Computed values

Crystal & Symmetry & Case & Functional & Result & observed \\
\hline
monoclinic ordered AgGaS$_{0.5}$Se$_{1.5}$ & C2, No. 5 & -0.8% biaxial strain parallel to (001) & HSE06 & maximum first-shell bond length around gallium 2.421 Å; lattice strain perpendicular to the (001) planes 0.883 % & - \\
CsRbK2OI2 & I4mm & - & SCAN+rVV10 & electron effective mass 0.35 m_e & - \\
tetragonal PbHg$_{4}$Se$_{4}$Te & I$\bar{4}$m2, No. 119 & - & LDA & cell volume per atom 30.9 Å3/atom & - \\
CrB-type MnB & - & - & PET-OMat-S (machine-learned potential) & cell volume per atom 8.3 Å3/atom & MnB (Pnma): volume = 8.58 Å³/atom (diffraction) \\
RuCoAl & Cmcm & -0.8% biaxial strain in the (001) plane & PET-OMat-S (machine-learned potential) & strain energy 1.940 meV/atom; mean biaxial stress (tension positive) -3.023 GPa & - \\
monoclinic Lu$_{4}$S$_{2}$TeSeH$_{4}$ & C2/m, No. 12 & - & optB86b-vdW & calculated band-gap energy 1.87 eV & - \\
geikielite (MgTiO$_{3}$) & - & +3% biaxial strain parallel to (11$\bar{2}$0) & LDA & cell volume per atom 10.4 Å3/atom & unstrained MgTiO3 (R-3): volume = 10.26 Å³/atom (diffraction) \\
tetragonal LaScSb & I4/mmm, No. 139 & - & r2SCAN & cell volume per atom 28.9 Å3/atom & - \\
Cs3KAu2P2 & Pm & - & vdW-DF & directionally averaged hole effective mass (harmonic mean) 1.448 m_e & - \\
Mg2Cd2STe3 & Cm & - & PBEsol & formation enthalpy -0.68 eV atom⁻¹ & - \\
hexagonal TaRu$_{5}$ & P$\bar{6}$2m, No. 189 & - & MS0 & calculated band-gap energy 0.00 eV & - \\
orthorhombic Ca$_{2}$ThTeS$_{3}$ & Amm2, No. 38 & - & SevenNet-0 (machine-learned potential) & cell volume per atom 29.1 Å3/atom & - \\